{"formula": "monoclinic FeGe2NaO6(001) surface", "sg": "C2/c", "case": "d_slab = 10.5 Å", "xc": "HISS", "remark": "not the ground state", "ionization potential [eV]": 7.98}
{"formula": "tetragonal F4Fr2Mg(100) surface", "sg": "I4/mmm", "case": "d_slab = 6.3 Å", "xc": "DFT (r2SCAN)", "ionization potential [eV]": 5.85}
{"formula": "In2Ga2AlSb5", "sg": "I-4m2", "case": "(100) surface, 4.4 Å film", "xc": "DFT-PBEsol", "ionization potential [eV]": 4.85}
{"formula": "Hf2S7Se3Zr3", "case": "point defect Sn_{Hf} (next to 2 S and 4 Se) in a sheet, sublattice concentration 1/4", "xc": "TASK", "ionization potential [eV]": 6.53}
{"formula": "MoTe2 (molybdenum ditelluride)", "case": "2D sheet", "xc": "MS-B86bl", "ionization potential [eV]": 4.87}
{"formula": "InTeS", "sg": "P21/c", "case": "(001) surface, 13.2 Å film", "xc": "HSE12", "ionization potential [eV]": 5.93}
{"formula": "trigonal Sr3Bi2 (tristrontium dibismuthide)", "sg": "P-3m1", "case": "(11-20) face, d_slab = 14.1 Å", "xc": "r²SCAN+SOC", "ionization potential [eV]": 3.22}
{"formula": "trirutile nickel tantalate(001) surface", "case": "d_slab = 13.5 Å", "xc": "hybrid DFT (HSE06)", "ionization potential [eV]": 8.20}
{"formula": "Se3TeW2", "case": "point defect S_{Se} (site 1 of 3) in a sheet, 16.7% S doping", "xc": "DFT-PBEsol", "remark": "doubtful", "ionization potential [eV]": 5.11}
{"formula": "In2SSe", "case": "2D sheet", "xc": "rSCAN", "ionization potential [eV]": 6.44}
{"formula": "HgS2Zn", "case": "film, in (110) orientation,, about 8 Å thick, orientation given in the ordered crystal's axes, with tellurium in place of the outermost sulfur", "xc": "DFT (r2SCAN)", "ionization potential [eV]": 5.54}
{"formula": "TiSi2C3", "sg": "P3m1", "case": "(11-20) surface, 6.3 Å film", "xc": "hybrid DFT (HSE06)", "ionization potential [eV]": 5.05}
{"formula": "orthorhombic ClErO3Se(010) surface", "sg": "Pnma", "case": "d_slab = 10.4 Å", "xc": "HSEsol", "ionization potential [eV]": 8.22}
{"formula": "ScSbSe2Te", "sg": "Cm", "case": "sheet, 2 layers", "xc": "HISS+SOC", "remark": "doubtful", "ionization potential [eV]": 4.15}
{"formula": "rhombohedral Al5AsPSb3(11-20) surface", "sg": "R3m", "case": "d_slab = 4.2 Å", "xc": "DFT-PBEsol", "ionization potential [eV]": 5.41}
{"formula": "hexagonal AuCoS2(11-20) surface", "sg": "P63/mmc", "case": "d_slab = 5.0 Å", "xc": "HSEsol", "ionization potential [eV]": 6.03}
{"formula": "BrSbSr2", "case": "film, in (001) orientation,, slab thickness ca. 10 Å, Miller indices {100} in the underlying cubic lattice, P substitution at the outermost Sb positions", "xc": "DFT-PBEsol", "ionization potential [eV]": 3.46}
{"formula": "monoclinic ClCsF2(010) surface", "sg": "C2/m", "case": "d_slab = 12.1 Å", "xc": "HISS+SOC", "ionization potential [eV]": 8.00}
{"formula": "monoclinic Mo2STe3", "sg": "C2/m", "case": "2D sheet, 1 ML", "xc": "DFT (r2SCAN)", "remark": "doubtful", "ionization potential [eV]": 5.39}
{"formula": "Hf2PtSe4Te2", "case": "point defect Pt_{Se}^× (site 3 of 4) in a sheet, 27-site supercell", "xc": "mTASK", "ionization potential [eV]": 4.90}
{"formula": "monoclinic S2Sb6Te7(110) surface", "sg": "C2/m", "case": "d_slab = 8.2 Å", "xc": "DFT (r2SCAN)", "ionization potential [eV]": 5.05}
{"formula": "monoclinic CdMg5S6(010) surface", "sg": "C2/m", "case": "d_slab = 5.5 Å", "xc": "hybrid DFT (HSE06)", "ionization potential [eV]": 4.93}
{"formula": "rhombohedral AsBr6KLi2(11-20) surface", "sg": "R-3", "case": "d_slab = 10.0 Å", "xc": "DFT-PBEsol", "ionization potential [eV]": 6.63}
{"formula": "PbZrF6 (lead hexafluorozirconate)", "case": "film, in (110) orientation,, roughly 9 Å in thickness, outermost F sites occupied by Cl", "xc": "DFT-PBEsol", "ionization potential [eV]": 7.68}
{"formula": "LaOAt", "sg": "P4/nmm", "case": "sheet, 2 layers", "xc": "r²SCAN+D3(BJ)", "ionization potential [eV]": 6.20}
{"formula": "NaHgSe", "sg": "C2/m", "case": "(010) surface, 8.0 Å film", "xc": "DFT (r2SCAN)", "ionization potential [eV]": 5.14}
{"formula": "In3SeF7", "sg": "P3m1", "case": "sheet, 2 layers", "xc": "r²SCAN+D4", "remark": "doubtful", "ionization potential [eV]": 7.62}
{"formula": "Mg3BN3", "sg": "P4/mmm", "case": "(110) surface, 10.9 Å film", "xc": "HSE12s", "ionization potential [eV]": 4.28}
{"formula": "orthorhombic AlGaN2(100) surface", "sg": "Pca21", "case": "d_slab = 13.6 Å", "xc": "DFT-PBEsol", "ionization potential [eV]": 5.74}
{"formula": "orthorhombic GeS", "sg": "Pnma", "case": "sheet, 4 layers", "experimental value": "GeS (orthorhombic (GeS-type, Pnma)): ionisation energy = 5.7 eV (photoemission)", "xc": "r²SCAN+rVV10", "ionization potential [eV]": 5.00}
{"formula": "monoclinic SSe5Sn2Zr", "sg": "Cm", "case": "2D sheet, 1 ML", "xc": "DFT (r2SCAN)", "ionization potential [eV]": 6.22}
{"formula": "monoclinic Ga2NP(010) surface", "sg": "Cm", "case": "d_slab = 3.5 Å", "xc": "hybrid DFT (HSE06)", "ionization potential [eV]": 6.22}